DFT results

crystal	space group	case	theory	remark	result	experiment
AlMoNb2	P42/mmc	-	PET-OMAD-S (machine-learned potential)	-	mean atomic volume 16.2 Å³ per atom	-
ordered Zr0.5Ti0.5VN	Pm	-	PET-OMat-S (machine-learned potential)	-	mean atomic volume 12.4 Å³ per atom	-
ordered Hf0.5Ti0.5Se2	Pmn21	-	SCAN+rVV10	doubtful: it includes the strain energy of another functional's geometry	ΔHf -1.17 eV/atom	-
As4Ga3In3P2	P3m1	-	TASK	-	hole conductivity effective mass (directional harmonic mean) 0.199 m_e	-
GePt	P213	-	r2SCAN meta-GGA	-	mean atomic volume 16.5 Å³ per atom	GePt (Pnma): volume = 16.14 Å³/atom (diffraction)
P4Te3	R-3m	-	PET-OMAD-S (machine-learned potential)	-	mean atomic volume 21.2 Å³ per atom	-
Ag3Pt	Pm-3m	-1% strain applied along the [001] axis	EAM (force field)	-	frequency of the lowest Γ-point optical mode (negative values denote imaginary frequencies) 101.6 cm⁻¹	-
InGaP2O8	C2	-	DFT (PBEsol)	-	CBM effective mass 0.61 m_e	-
PbS3SeSn3	Amm2	-	r2SCAN meta-GGA	-	calculated bandgap energy 0.00 eV	-
ClLiORb2	P4/mmm	-	MS0	-	ΔHf -1.67 eV/atom	-
As2BaCaZn	Cmc21	-	HSE06 hybrid DFT	-	calculated bandgap energy 1.12 eV	-
Li2AuCuTe2	P-6m2	-	HSE06 hybrid DFT	doubtful: it includes the strain energy of another functional's geometry	ΔHf -0.56 eV/atom	-
BaSrLi	I4mm	-	PET-MAD-S 1.6 (machine-learned potential)	-	compression modulus 11 GPa	-
MnSe2	P63/mmc	-	r2SCAN+rVV10	not the ground state	near-EF spin polarization 94.54 %; maximum site-projected spin moment 3.546 μB	MnSe2 (cubic, Pa-3): ordered moment = 5 μB (for Mn, 4.2 K)
Ir2Mg2Y	I4/mmm	-	r2SCAN+SOC	-	mean density of states in a window of roughly ±0.2 eV centred on EF 0.425 states/eV per atom	-
MoO2I2	C2/c	at 6 GPa	r2SCAN+rVV10	-	mean atomic volume 22.0 Å³ per atom	-